- trigonal Ni1 Sn2 Zn1 (P-3m1, #164): DFT (PBE) formation energy -0.14 eV/atom
- monoclinic Ag2 Cu2 In4 Ni3 Pd5 (Cm, #8): r2SCAN meta-GGA formation energy -0.21 eV/atom
- YSc2In2N5 (C2/m): DFT (PBE) (remark: doubtful: it includes the strain energy of another functional's geometry) formation energy -0.94 eV/atom
- trigonal Si3 Sn1 (P3m1, #156): MACE-MPA-0 (machine-learned potential) formation energy 0.13 eV/atom
- rhombohedral Cd4 Cs1 P3 (R-3m, #166): PW91 (remark: doubtful: it includes the strain energy of another functional's geometry) formation energy -0.20 eV/atom
- Rb2Au2I3Cl3 (P1): revTPSS (remark: doubtful: it includes the strain energy of another functional's geometry) formation energy -0.87 eV/atom
- hexagonal Cl9 Cr2 Rb3 (P63/mmc, #194): r2SCAN meta-GGA formation energy -1.90 eV/atom
- Ga4AlP5 (R3m): DFT (PBEsol) formation energy -0.44 eV/atom
- Ga3AlS6 (R3): r2SCAN meta-GGA formation energy -0.78 eV/atom
- orthorhombic Al1 Ga4 Sb5 (Imm2, #44): PBE+D3(BJ) (remark: doubtful: it includes the strain energy of another functional's geometry) formation energy -0.10 eV/atom
- rhombohedral Pt1 S6 Se2 Sn3 (R-3m, #166): PET-OMat-S (machine-learned potential) formation energy -0.39 eV/atom
- tetragonal C1 Hf4 N3 (I4/mmm, #139): revTPSS (remark: doubtful: it includes the strain energy of another functional's geometry) formation energy -1.73 eV/atom
- Bi3SbSe3Te3 (Pm): PET-MAD-S 1.6+D3(BJ) (machine-learned potential) formation energy -0.31 eV/atom
- orthorhombic Ba1 O6 Sr1 Zr2 (Cmmm, #65): SevenNet-l3i5 (machine-learned potential) formation energy -3.22 eV/atom
- monoclinic S2 Ta1 Te2 W1 (Cm, #8), sheet, 1 monolayer: r²SCAN+D3(BJ) formation energy -0.52 eV/atom
- hR3-calcium disilicide: revPBE formation energy -0.40 eV/atom; vs experiment: CaSi2 (6-layer polytype, R-3m): formation enthalpy = -113.4 kJ/mol (powder, 298 K, Knudsen effusion mass spectrometry and microbalance)